Simulation summary

## SiS2 (space group P3221)
PBEsol results
remark: without LO-TO splitting
ω_max(Γ): 534 cm-1
measured: SiS2 (bulk chain structure of edge-sharing tetrahedra, Ibam): highest zone-centre phonon 630 cm⁻¹ (Raman)

## NiAs-type TiSe, -2% (11-20) biaxial strain
LDA results
remark: without LO-TO splitting
ω_max(Γ): 303 cm-1